compound; space group; system; experimental value; method; remark; result
coesite (SiO2); C2/c; Mg substituting for Si (site 2 of 2), 1 in 8; undoped SiO2 (amorphous, fused silica): band gap 9.0 eV (298 K); HSE06; -; "computed largest spacing between adjacent energy levels near the Fermi level 4.828 eV; computed gap between the highest occupied and lowest unoccupied levels 1.938 eV; cell spin magnetic moment 2 Bohr magnetons; maximum site-projected spin moment 0.665 Bohr magnetons"
copper metasilicate; Pmma, No. 51; Sn_Si defect, 25% Sn; undoped CuSiO3 (dehydrated dioptase, R-3): band gap 3.52 eV (powder, 300 K, UV-VIS reflectance); evGW0@r2SCAN; "not the ground state; doubtful: the step to a band edge, which was taken from another method's bands, may not hold here"; "computed largest spacing between adjacent energy levels near the Fermi level 4.108 eV; computed gap between the highest occupied and lowest unoccupied levels 4.108 eV"